Simulation summary

Formula, Space group, Case, Theory, Remark, Result, measured
K2Li3I5, C2/m, -, r²SCAN, -, reciprocal of the direction-averaged inverse hole effective mass 0.984 m_e, -
CaPb2SnTe4, P4/mmm, "+2.4% biaxial strain in the (001) plane, other dimensions held", MACE-MPA-0 (machine-learned potential), -, strain energy 11.58 meV per atom; ⟨σ_∥⟩ (tension positive) 2.129 GPa, -
intermetallic Mo3W5, "C2, #5", lattice fixed to that of Nb3W5, PBEsol, -, bulk resistivity at room temperature 6.6 μΩ cm, -
Hg4Na4TeSe3, "Cm, #8", -, r2SCAN+rVV10, -, enthalpy of formation -0.64 eV atom⁻¹, -
tantalum niobium molybdenum carbide (TaNb3Mo2C3), "P3m1, #156", -, r2SCAN+rVV10+SOC, -, electronic density of states near the Fermi level (within about 0.2 eV) 0.370 states/eV per atom, -
scandium indium aluminum nitride (Sc6InAlN8), "R3m, #160", -, PET-OMat-S+D3(BJ) (machine-learned potential), -, G_VRH 137.2 GPa; Hill-averaged Young's modulus 335.2 GPa; C11 398.7 GPa; C12 111.5 GPa; C13 92.54 GPa; C33 414.4 GPa, -
cesium potassium bromide (CsK2Br3), "P-3m1, #164", -, SevenNet-l3i5 (machine-learned potential), -, atomic volume 41.8 Å³/atom, -
SrAuZnGa2, I-4m2, -, PBEsol, -, electronic density of states near the Fermi level (within about 0.2 eV) 0.430 states/eV per atom; G_VRH 24.94 GPa; Hill-averaged Young's modulus 66.70 GPa; C11 110.2 GPa; C12 31.52 GPa; C13 57.38 GPa, -
barium manganese arsenide (BaMnAs), "P4/nmm, #129", lattice fixed to that of BaMnP, r²SCAN, -, magnetization M 0.92 μB per atom, -
lanthanum nickel germanide (LaNi2Ge2), "I4/mmm, #139", -, r²SCAN, -, lowest optical phonon frequency at Γ (imaginary shown as negative) 22.54 1/cm, -
beryllium zinc telluride (BeZn3Te4), "R3m, #160", strained +4.5% in shear between [1-100] and [0001], r²SCAN, -, total (electronic + ionic) dielectric constant 10.0, -
potassium magnesium cadmium phosphide (K2MgCdP2), "P-4m2, #115", -, HSE06, -, calculated electronic band gap 1.76 eV, -
lanthanum platinum copper phosphide (La2PtCuP2), "P-6m2, #187", -, PBEsol, -, "C33 145.8 GPa; C44 51.41 GPa; Drude plasma energy ħω_p averaged over directions 2.486 eV; bare in-plane plasma frequency ω_p,ab 2.849 eV; ω_p ∥ c 1.518 eV; ⟨ρλ⟩ (orientational average) 17.70 10⁻¹⁶ Ω m²", -
titanium nickel silicide (TiNiSi), "P63mc, #186", -, PBEsol, -, lowest optical phonon frequency at Γ (imaginary shown as negative) 168.2 1/cm, -
Al3PSb2, "P3m1, #156", -, LDA, -, enthalpy of formation -0.21 eV atom⁻¹, -
BC8 germanium, -, -, r²SCAN, -, calculated density 5.706 g/cc; average nearest-neighbor distance 2.428 Å; unit-cell edge length a 6.967 Å; average distance between Ge and its 4 nearest neighbours 2.489 Å, "density 5846 kg/m³ (δ, cubic, metastable, decompressed from high pressure), a = 6.932 Å (BC8, 298 K, metastable, recovered from high pressure, powder X-ray diffraction)"
magnesium zinc cadmium telluride (MgZnCd2Te4), "Cm, #8", (010) in-plane biaxial strain of +3%, evGW0@PBEsol, -, calculated electronic band gap 1.61 eV, -
intermetallic Au4Ag, "I4/mmm, #139", -, WC, -, electronic density of states near the Fermi level (within about 0.2 eV) 0.311 states/eV per atom, -
CaYCuS3, C2/m, -, r²SCAN, -, electron effective mass 0.41 m_e, -
cadmium mercury zinc telluride (Cd2HgZnTe4), "Amm2, #38", -, Stillinger-Weber (force field), -, lowest optical phonon frequency at Γ (imaginary shown as negative) 47.35 1/cm, -
Ba3STe2, "I4/mmm, #139", -, PET-MAD-S 1.6 (machine-learned potential), -, B_0 34 GPa, -
MoS3, Imma, +1% biaxial strain in the (001) plane, PBEsol, -, lowest optical phonon frequency at Γ (imaginary shown as negative) -116.2 1/cm, -
Ba2SrNBi, "P4/mmm, #123", -, HSE06, -, atomic volume 32.3 Å³/atom, -
MnGa4, Pnnm, -, HSE06, not the ground state, magnetization M 0.84 μB per atom, -
intermetallic FeCo2Ga, "Fm-3m, #225", under uniaxial strain of -0.75% in the [111] direction, LDA, -, calculated electronic band gap 0.00 eV, "unstrained FeCo2Ga (Fm-3m): band gap 0 eV (metallic, no gap)"
Ba2Sc2O5, P4/mmm, -, SCAN+rVV10, -, atomic volume 15.6 Å³/atom, -
TiBaP2S8, "P-3, #147", (0001) in-plane biaxial strain of +1.5%, DD-RSH-CAM, -, calculated electronic band gap 1.80 eV, -
hafnium zirconium carbide (Hf2ZrC3), "I4/mmm, #139", -, r²SCAN, -, basal-plane ρ_e-ph at 300 K 16.45 μΩ cm; phonon-limited resistivity along the c axis at 300 K 15.71 μΩ cm; λ_e-ph 0.194; 300 K electron mean free path 21.70 nm, -
inverse Heusler NiFe2Si, -, -, PET-OMat-S (machine-learned potential), -, atomic volume 11.2 Å³/atom, -
CaAsS3, R-3, -, LDA, -, B_0 30 GPa, -
lead selenide (Pb5Se7), "C2/m, #12", lattice fixed to that of Sn5Se7, HISS, doubtful, calculated minimum direct band gap 0.285 eV, -
Ca3S2Te, "P-3m1, #164", -, HSE06, -, calculated electronic band gap 2.07 eV, -